DFT results

| Formula | Symmetry | Case | Theory | Remark | Result | lab value |
|---|---|---|---|---|---|---|
| ZrSiNbN3 | P3m1, #156 | - | HSE | - | wavenumber of the lowest-lying optical phonon at the Brillouin zone centre (negative if imaginary) 155.6 cm-1 | - |
| PdIrGe | P-62m, #189 | - | GGA-PBEsol | - | wavenumber of the lowest-lying optical phonon at the Brillouin zone centre (negative if imaginary) 45.86 cm-1 | - |
| SrCaTi2SnO8 | Cm | - | GGA-PBEsol | - | wavenumber of the lowest-lying optical phonon at the Brillouin zone centre (negative if imaginary) 44.86 cm-1 | - |
| PtHfSr | P4/nmm, #129 | - | HSE12s | - | wavenumber of the lowest-lying optical phonon at the Brillouin zone centre (negative if imaginary) 64.12 cm-1 | - |
| Mg2Zr2Zn | I4/mmm | - | MACE-MPA-0 (machine-learned potential) | - | wavenumber of the lowest-lying optical phonon at the Brillouin zone centre (negative if imaginary) 86.18 cm-1 | - |
| MgHgTe2 | P-4m2 | - | GGA-PBEsol | - | wavenumber of the lowest-lying optical phonon at the Brillouin zone centre (negative if imaginary) 29.17 cm-1; mean phonon thermal conductivity κ_ph at a temperature of 300 K 1.562 W/(m K); phonon thermal conductivity perpendicular to the c-axis at room temperature 1.703 W/(m K); orientation-averaged phonon thermal conductivity at room temperature for isotopically pure material 1.576 W/(m K) | - |
| B3N2P | I-4m2, #119 | -0.75% (110) biaxial strain | GGA-PBEsol | - | wavenumber of the lowest-lying optical phonon at the Brillouin zone centre (negative if imaginary) 349.2 cm-1 | - |
| AgRuHfY | P4mm, #99 | - | GGA-PBEsol | - | wavenumber of the lowest-lying optical phonon at the Brillouin zone centre (negative if imaginary) 86.48 cm-1; phonon-limited in-plane resistivity ρ_ab at room temperature 23.44 μΩ-cm; phonon-limited resistivity along the c axis at room temperature 23.17 μΩ-cm; e-ph coupling constant 0.408; mean free path l_e of conduction electrons at room temperature 5.532 nm | - |
| Ga4NP2As | I-42m, #121 | +1.8% [110]/[001] shear strain | HSE | - | wavenumber of the lowest-lying optical phonon at the Brillouin zone centre (negative if imaginary) 107.3 cm-1 | - |
| PdWNbZr | Immm, #71 | ε = +2% along [010], all other strain components zero | r²SCAN | - | wavenumber of the lowest-lying optical phonon at the Brillouin zone centre (negative if imaginary) 50.51 cm-1 | - |
| CdAgLaP2 | P3m1, #156 | - | PET-OMat-S (machine-learned potential) | - | wavenumber of the lowest-lying optical phonon at the Brillouin zone centre (negative if imaginary) 67.59 cm-1 | - |
| CrB-type YSi | Cmcm | +0.8% uniaxial strain along [100] | GGA-PBEsol | - | wavenumber of the lowest-lying optical phonon at the Brillouin zone centre (negative if imaginary) 149.1 cm-1 | - |
| AgPd2Mg | P4/mmm, #123 | - | SevenNet-0 (machine-learned potential) | doubtful: it relaxed to a cell whose proportions differ from the given one's by over 8% | wavenumber of the lowest-lying optical phonon at the Brillouin zone centre (negative if imaginary) 94.73 cm-1 | - |
| NaYSSe | Cmmm, #65 | - | r²SCAN | - | wavenumber of the lowest-lying optical phonon at the Brillouin zone centre (negative if imaginary) 54.83 cm-1 | - |
| HgZn5S3Se3 | P3m1 | - | r²SCAN | - | wavenumber of the lowest-lying optical phonon at the Brillouin zone centre (negative if imaginary) 23.84 cm-1 | - |
| Ag3Zr2Ge | Pmm2, #25 | - | GGA-PBEsol | - | wavenumber of the lowest-lying optical phonon at the Brillouin zone centre (negative if imaginary) 52.54 cm-1 | - |
| titanium dioxide-II | - | - | GGA-PBEsol | - | wavenumber of the lowest-lying optical phonon at the Brillouin zone centre (negative if imaginary) 145.1 cm-1; average high-frequency dielectric constant 7.439; n_avg (long-wavelength limit, mean over directions) 2.727 | TiO2 (anatase, I41/amd): refractive index 2.55 (in air); TiO2 (rutile, P42/mnm): electronic permittivity 7.37 (weighted mean over directions) |
| GaZnTiAl | Pmmm, #47 | - | PET-MAD-S 1.6 (machine-learned potential) | - | wavenumber of the lowest-lying optical phonon at the Brillouin zone centre (negative if imaginary) 147.2 cm-1 | - |
| B1 yttrium nitride | - | +1.5% (001) biaxial strain | HSE | - | wavenumber of the lowest-lying optical phonon at the Brillouin zone centre (negative if imaginary) 150.6 cm-1 | - |
| gallium antimonide (GaSb) | R-3m, #166 | - | r²SCAN | - | wavenumber of the lowest-lying optical phonon at the Brillouin zone centre (negative if imaginary) 41.91 cm-1; mean phonon thermal conductivity κ_ph at a temperature of 300 K 20.75 W/(m K); phonon thermal conductivity perpendicular to the c-axis at room temperature 20.89 W/(m K); lattice thermal conductivity in the c direction at room temperature 20.49 W/(m K); orientation-averaged phonon thermal conductivity at room temperature for isotopically pure material 21.11 W/(m K) | GaSb (F-43m): thermal conductivity 40 W/(m K) (300 K), thermal conductivity 36 W/(m K) (1.5e+17 carriers per cm³, 300 K, p-type); GaSb (cubic, F-43m): thermal conductivity 0.33 W/(cm K) (300 K) |
| Ga3In2As4Sb | R3m, #160 | -1% (0001) biaxial strain | GGA-PBEsol | - | wavenumber of the lowest-lying optical phonon at the Brillouin zone centre (negative if imaginary) 26.53 cm-1 | - |
| Rh2MnTa | P4/mmm, #123 | - | GGA-PBEsol | - | wavenumber of the lowest-lying optical phonon at the Brillouin zone centre (negative if imaginary) 144.6 cm-1 | - |
| CoLi2Sr2O2S2 | I4/mmm, #139 | uniaxial strain ε = +1.5% along [001] | MACE-MPA-0 (machine-learned potential) | doubtful: it relaxed to a cell whose proportions differ from the given one's by over 8% | wavenumber of the lowest-lying optical phonon at the Brillouin zone centre (negative if imaginary) 75.28 cm-1 | - |
| chalcopyrite silver aluminum sulfide | I-42d, #122 | 1.5 GPa | GGA-PBEsol | - | wavenumber of the lowest-lying optical phonon at the Brillouin zone centre (negative if imaginary) 29.72 cm-1; average high-frequency dielectric constant 6.176; n_avg (long-wavelength limit, mean over directions) 2.485; extraordinary minus ordinary refractive index -0.074 | AgAlS2 (chalcopyrite, I-42d) at ambient pressure: refractive index 2.3 |